Crystal & Symmetry & Case & observed & Functional & Remark & Atomic volume [Å3/atom] \\
\hline
SrYGaO$_{4}$ & I4mm, no. 107 & - & - & MACE-MPA-0+D3(BJ) (machine-learned potential) & - & 13 \\
VCo$_{4}$Si$_{10}$ & I4/mmm, no. 139 & - & - & DFT-PBE & - & 13 \\
Co4TmGe2 & P4_2/mnm & - & - & DFT-PBE & - & 14 \\
SnSi$_{4}$ & Cm, no. 8 & - & - & MACE-MPA-0 (machine-learned potential) & - & 23 \\
Li$_{2}$Zn$_{2}$AlSb & R3m, no. 160 & - & - & DFT (LDA) & - & 18 \\
1T-tin(IV) selenide & - & +2% uniaxial strain along [1-100] & unstrained SnSe2 (P-3m1): volume 25.74 Å³/atom (diffraction) & PBE+D3 & - & 27 \\
fcc nickel & - & - & volume 10.94 Å³/atom (293 K, diffraction) & DFT-PBE & - & 11 \\
Ba$_{2}$GaSbS$_{6}$ & Fm-3m, no. 225 & - & - & PET-OMat-S (machine-learned potential) & - & 25 \\
BaZrTe3 & P63/mmc & - & - & PET-OMat-S (machine-learned potential) & - & 35 \\
Pb$_{3}$Ge$_{8}$C & Pm, no. 6 & - & - & PET-OMat-S (machine-learned potential) & - & 26 \\
MnPd$_{2}$As & Fm-3m, no. 225 & - & - & DFT-PBEsol & - & 15 \\
silicon dioxide & C222$_{1}$, no. 20 & +1% uniaxial strain along [001] & unstrained SiO2 (C2221): volume 15.08 Å³/atom (diffraction) & PET-OMAD-S (machine-learned potential) & - & 15 \\
ZrW$_{2}$N$_{3}$ & I4/mmm, no. 139 & - & - & optB86b-vdW & - & 11 \\
σ-Ta$_{2}$Al & P4$_{2}$/mnm, no. 136 & - & - & DFT-r2SCAN & - & 17 \\
BiInGa$_{2}$O$_{6}$ & R-3, no. 148 & R-3 order with 0% unlike pairs & - & PBE+D3 & doubtful: it relaxed to a cell whose proportions differ from the given one's by over 8% & 13 \\
rock-salt ferrous oxide & - & - & volume 10.12 Å³/atom (298 K, diffraction) & PET-OMat-S (machine-learned potential) & - & 11 \\